Computed values

HSE gives Ru2CuNiAl4 (space group P4mm) an elastic modulus C33 of 311.4 GPa, an elastic modulus C44 of 97.35 GPa, a νH of 0.257, an aggregate compressional wave velocity VP of 6.653 km s⁻¹, a speed of sound (shear waves, polycrystal) of 3.804 km s⁻¹ and a θD from the mean sound velocity of 536.8 K.
r²SCAN gives Lu4ZrAg5 (space group P4/mmm) an elastic modulus C33 of 111.6 GPa, an elastic modulus C44 of 39.11 GPa, a νH of 0.348, an aggregate compressional wave velocity VP of 3.508 km s⁻¹, a speed of sound (shear waves, polycrystal) of 1.694 km s⁻¹ and a θD from the mean sound velocity of 203.2 K.
r²SCAN gives MgGeTeO6 (space group P312, trigonal) (on the lattice of CdGeTeO6) an elastic modulus C33 of 97.98 GPa, an elastic modulus C44 of 23.96 GPa, a νH of 0.250, an aggregate compressional wave velocity VP of 5.403 km s⁻¹, a speed of sound (shear waves, polycrystal) of 3.120 km s⁻¹ and a θD from the mean sound velocity of 450.4 K.
GGA-PBEsol gives ScPbIO6 (space group P312, trigonal) (on the lattice of GaPbIO6) an elastic modulus C33 of 126.6 GPa, an elastic modulus C44 of 44.28 GPa, a νH of 0.362, an aggregate compressional wave velocity VP of 5.150 km s⁻¹, a speed of sound (shear waves, polycrystal) of 2.396 km s⁻¹ and a θD from the mean sound velocity of 334.5 K.
r²SCAN predicts that CdMg5S5Se (space group P3m1, trigonal) has an elastic modulus C33 of 88.84 GPa, an elastic modulus C44 of 17.92 GPa, a νH of 0.350, an aggregate compressional wave velocity VP of 5.532 km s⁻¹, a speed of sound (shear waves, polycrystal) of 2.656 km s⁻¹ and a θD from the mean sound velocity of 309.8 K.
r²SCAN predicts that CuHg2GaS4 (space group I-42m, tetragonal) has an elastic modulus C33 of 93.20 GPa, an elastic modulus C44 of 28.56 GPa, a νH of 0.355, an aggregate compressional wave velocity VP of 3.992 km s⁻¹, a speed of sound (shear waves, polycrystal) of 1.891 km s⁻¹ and a θD from the mean sound velocity of 225.6 K.
r²SCAN gives Y4Hf3 (space group I4/mmm, tetragonal) an elastic modulus C33 of 70.77 GPa, an elastic modulus C44 of 31.59 GPa, a νH of 0.305, an aggregate compressional wave velocity VP of 3.390 km s⁻¹, a speed of sound (shear waves, polycrystal) of 1.795 km s⁻¹ and a θD from the mean sound velocity of 197.1 K.
BEEF-vdW predicts that Pt2Zr2O (space group P4/mmm, tetragonal) has an elastic modulus C33 of 262.6 GPa, an elastic modulus C44 of 46.04 GPa, a νH of 0.368, an aggregate compressional wave velocity VP of 4.412 km s⁻¹, a speed of sound (shear waves, polycrystal) of 2.016 km s⁻¹ and a θD from the mean sound velocity of 266.1 K.
r2SCAN+D3(BJ) gives SrBr2 (space group R-3m, rhombohedral) an elastic modulus C33 of 13.34 GPa, an elastic modulus C44 of 6.06 GPa and a νH of 0.295.
r²SCAN predicts that Ti2PtNiSi2 (space group R3m, rhombohedral) has an elastic modulus C33 of 316.2 GPa, an elastic modulus C44 of 82.43 GPa, a νH of 0.286, an aggregate compressional wave velocity VP of 6.318 km s⁻¹, a speed of sound (shear waves, polycrystal) of 3.461 km s⁻¹ and a θD from the mean sound velocity of 460.1 K.
HSE predicts that Ta2AlC MAX phase (space group P6_3/mmc, hexagonal) has an elastic modulus C33 of 352.0 GPa, an elastic modulus C44 of 165.5 GPa, a νH of 0.242, an aggregate compressional wave velocity VP of 5.691 km s⁻¹, a speed of sound (shear waves, polycrystal) of 3.318 km s⁻¹ and a θD from the mean sound velocity of 452.2 K. Experimentally, Ta2AlC (P63/mmc) has a Poisson's ratio of 0.2 (211 MAX phase), a longitudinal speed of sound of 5350 m/s (211 MAX phase), a transverse speed of sound of 3250 m/s, or 3.25 km/s (211 MAX phase) and a Debye temperature of 326 K (211 MAX phase, calorimetric).
GGA-PBEsol predicts that Lu2Pt5Si2 (space group P4/mmm) has an elastic modulus C33 of 298.3 GPa, an elastic modulus C44 of 90.95 GPa, a νH of 0.334, an aggregate compressional wave velocity VP of 4.232 km s⁻¹, a speed of sound (shear waves, polycrystal) of 2.113 km s⁻¹ and a θD from the mean sound velocity of 277.9 K.
r²SCAN predicts that Co3Mo2Al (space group P4/mmm, tetragonal) has an elastic modulus C33 of 393.7 GPa, an elastic modulus C44 of 175.9 GPa, a νH of 0.262, an aggregate compressional wave velocity VP of 7.008 km s⁻¹, a speed of sound (shear waves, polycrystal) of 3.981 km s⁻¹ and a θD from the mean sound velocity of 572.8 K.
r²SCAN gives Nb2ZnAl3 (space group R-3m, rhombohedral) an elastic modulus C33 of 326.6 GPa, an elastic modulus C44 of 116.0 GPa, a νH of 0.199, an aggregate compressional wave velocity VP of 7.186 km s⁻¹, a speed of sound (shear waves, polycrystal) of 4.405 km s⁻¹ and a θD from the mean sound velocity of 581.8 K.
r²SCAN predicts that W4AuGeC2 (space group P-6m2, hexagonal) has an elastic modulus C33 of 364.5 GPa, an elastic modulus C44 of 94.47 GPa, a νH of 0.347, an aggregate compressional wave velocity VP of 4.841 km s⁻¹, a speed of sound (shear waves, polycrystal) of 2.341 km s⁻¹ and a θD from the mean sound velocity of 327.8 K.
GGA-PBEsol predicts that YNi4SnAl2 (space group R-3m, rhombohedral) (on the lattice of YNi4GaAl2) has an elastic modulus C33 of 146.4 GPa, an elastic modulus C44 of 60.12 GPa, a νH of 0.340, an aggregate compressional wave velocity VP of 5.497 km s⁻¹, a speed of sound (shear waves, polycrystal) of 2.706 km s⁻¹ and a θD from the mean sound velocity of 374.3 K.
GGA-PBEsol predicts that Sn (space group P6_3/mmc, hexagonal) has an elastic modulus C33 of 82.87 GPa, an elastic modulus C44 of 19.16 GPa, a νH of 0.275, an empirically estimated Vickers hardness of 3.383 GPa, an aggregate compressional wave velocity VP of 3.571 km s⁻¹ and a speed of sound (shear waves, polycrystal) of 1.990 km s⁻¹. Experimentally, Sn (I41/amd) has a Poisson's ratio of 0.36, a Vickers hardness of 7 kgf/mm² (microhardness) and a longitudinal speed of sound of 3300 m/s (293 K). Experimentally, Sn (β-Sn (white), I41/amd) has a transverse speed of sound of 1650 m/s (293 K).
r²SCAN gives Ti5WFe4 (space group P4/mmm, tetragonal) (at 4 GPa) an elastic modulus C33 of 349.5 GPa, an elastic modulus C44 of 90.16 GPa, a νH of 0.308, an aggregate compressional wave velocity VP of 6.520 km s⁻¹, a speed of sound (shear waves, polycrystal) of 3.433 km s⁻¹ and a θD from the mean sound velocity of 484.6 K.
GGA-PBEsol predicts that Mo6InSi (space group P4/mmm, tetragonal) has an elastic modulus C33 of 295.0 GPa, an elastic modulus C44 of 112.4 GPa, a νH of 0.382, an aggregate compressional wave velocity VP of 5.711 km s⁻¹, a speed of sound (shear waves, polycrystal) of 2.495 km s⁻¹ and a θD from the mean sound velocity of 337.3 K.
BEEF-vdW gives Ba2SBr2 (space group R-3m, rhombohedral) (on the lattice of Pb2SBr2) an elastic modulus C33 of 42.10 GPa, an elastic modulus C44 of 12.27 GPa and a νH of 0.355.
HSE12 predicts that Ir2Ga2Sn (space group P-3m1, trigonal) has an elastic modulus C33 of 296.1 GPa, an elastic modulus C44 of 37.37 GPa, a νH of 0.364, an aggregate compressional wave velocity VP of 4.480 km s⁻¹, a speed of sound (shear waves, polycrystal) of 2.073 km s⁻¹ and a θD from the mean sound velocity of 270.2 K.
optB88-vdW gives Cu2TeI6 (space group R-3) an elastic modulus C33 of 19.75 GPa, an elastic modulus C44 of 4.92 GPa and a νH of 0.307.
HSE gives Mo2CrTaN4 (space group P-3m1) (on the lattice of Mo2CrRuN4) an elastic modulus C33 of 865.1 GPa, an elastic modulus C44 of 267.4 GPa, a νH of 0.241, an aggregate compressional wave velocity VP of 8.240 km s⁻¹, a speed of sound (shear waves, polycrystal) of 4.816 km s⁻¹ and a θD from the mean sound velocity of 753.4 K.
r²SCAN gives Sc3As2Se (space group P-3m1, trigonal) an elastic modulus C33 of 151.1 GPa, an elastic modulus C44 of 71.25 GPa, a νH of 0.222, an aggregate compressional wave velocity VP of 5.885 km s⁻¹, a speed of sound (shear waves, polycrystal) of 3.517 km s⁻¹ and a θD from the mean sound velocity of 422.6 K.
GGA-PBEsol predicts that LaZnGe (space group P6_3/mmc, hexagonal) has an elastic modulus C33 of 114.1 GPa, an elastic modulus C44 of 59.42 GPa, a νH of 0.208, an aggregate compressional wave velocity VP of 4.777 km s⁻¹, a speed of sound (shear waves, polycrystal) of 2.901 km s⁻¹ and a θD from the mean sound velocity of 338.9 K.
GGA-PBEsol predicts that NiWSb2 (space group P63/mmc) has an elastic modulus C33 of 235.7 GPa, an elastic modulus C44 of 118.5 GPa, a νH of 0.303, an aggregate compressional wave velocity VP of 4.609 km s⁻¹, a speed of sound (shear waves, polycrystal) of 2.451 km s⁻¹ and a θD from the mean sound velocity of 308.9 K.
HSE predicts that LiAgIn2Se4 (space group I-4, tetragonal) has an elastic modulus C33 of 53.07 GPa, an elastic modulus C44 of 22.12 GPa, a νH of 0.329, an aggregate compressional wave velocity VP of 3.448 km s⁻¹, a speed of sound (shear waves, polycrystal) of 1.742 km s⁻¹ and a θD from the mean sound velocity of 193.0 K.
DFT-LDA gives LaOs2Cd2C (space group P4/mmm, tetragonal) an elastic modulus C33 of 218.2 GPa, an elastic modulus C44 of 78.88 GPa, a νH of 0.282, an aggregate compressional wave velocity VP of 4.929 km s⁻¹, a speed of sound (shear waves, polycrystal) of 2.715 km s⁻¹ and a θD from the mean sound velocity of 348.9 K.
r²SCAN gives Ba2PtCuSb2 (space group P-6m2, hexagonal) an elastic modulus C33 of 77.71 GPa, an elastic modulus C44 of 26.82 GPa, a νH of 0.283, an aggregate compressional wave velocity VP of 3.605 km s⁻¹, a speed of sound (shear waves, polycrystal) of 1.982 km s⁻¹ and a θD from the mean sound velocity of 212.5 K.
r²SCAN gives CaZnGe2O6 (space group R-3) an elastic modulus C33 of 181.8 GPa, an elastic modulus C44 of 32.29 GPa, a νH of 0.284, an aggregate compressional wave velocity VP of 6.641 km s⁻¹, a speed of sound (shear waves, polycrystal) of 3.649 km s⁻¹ and a θD from the mean sound velocity of 523.8 K.
HSE gives TiGaCl6 (space group R-3, rhombohedral) an elastic modulus C33 of 71.94 GPa, an elastic modulus C44 of 29.45 GPa, a νH of 0.145, an aggregate compressional wave velocity VP of 4.353 km s⁻¹, a speed of sound (shear waves, polycrystal) of 2.806 km s⁻¹ and a θD from the mean sound velocity of 324.4 K.
GGA-PBEsol predicts that Cs2CeBr6 (space group P-3m1, trigonal) (on the lattice of Cs2CeCl6) has an elastic modulus C33 of 47.64 GPa, an elastic modulus C44 of 10.73 GPa, a νH of 0.318, an aggregate compressional wave velocity VP of 2.959 km s⁻¹, a speed of sound (shear waves, polycrystal) of 1.528 km s⁻¹ and a θD from the mean sound velocity of 160.8 K.